Calculations on a nanosheet of W2S3Se (space group No. 8) (2-layer slab) with optB88-vdW yield a calculated minimum direct band gap of 1.328 eV.
With r²SCAN, we obtain for ScZrTaO6 (100) (space group No. 102) (7.2-Å-thick slab) a calculated minimum direct band gap of 3.965 eV.
Calculations on Ba2Hf3O8 (110) (space group No. 12) (11.4-Å-thick slab) with HSE06 yield a calculated minimum direct band gap of 5.052 eV.
Calculations on SrGaAlS4 (space group No. 125) with HSE06 yield a calculated minimum direct band gap of 4.082 eV and a direction-averaged hole mass mh (harmonic mean) of 0.859 m_e.
With LDA, we obtain for CdHg4Se2Te3 (11-20) (space group No. 160) (6.8-Å-thick slab) a calculated minimum direct band gap of 1.129 eV.
With GGA-PBEsol, we obtain for the (001) surface of zinc(II) selenide (ZnSe) (space group No. 136) (12.0-Å-thick slab) a calculated minimum direct band gap of 1.839 eV. When bulk ZnSe (zincblende, F-43m) is measured, the band gap is 2.7 eV (298 K).
With optB86b-vdW, we obtain for Ge4SeTe3 (110) (space group No. 13) (10.4-Å-thick slab) (remark: doubtful: the cells may differ in a second way, such as a distortion that only some of them made, so their differences needn't come from the stated change) a calculated minimum direct band gap of 0.906 eV.
Calculations on Mg2Zn3S4Se (100) (space group No. 44) (7.8-Å-thick slab) with r²SCAN yield a calculated minimum direct band gap of 3.060 eV.
With HSE06, we obtain for Mg2SeTe (11-20) (space group No. 156) (8.8-Å-thick slab) a calculated minimum direct band gap of 3.414 eV.
With HSE12s, we obtain for BaSF (100) (space group No. 12) (11.7-Å-thick slab) a calculated minimum direct band gap of 2.923 eV. When bulk BaSF (C2/m) is measured, the band gap is 2.7 eV (optical reflectance).
With N12-SX, we obtain for the (10-11) surface of strontia (SrO) (space group No. 194) (14.9-Å-thick slab) a calculated minimum direct band gap of 3.219 eV. In experiments on bulk SrO (NaCl structure, Fm-3m), the smallest direct gap is 5.79 eV (2 K, at X).
With HSE06+D3, we obtain for YHBrI (space group No. 164) a calculated minimum direct band gap of 4.282 eV.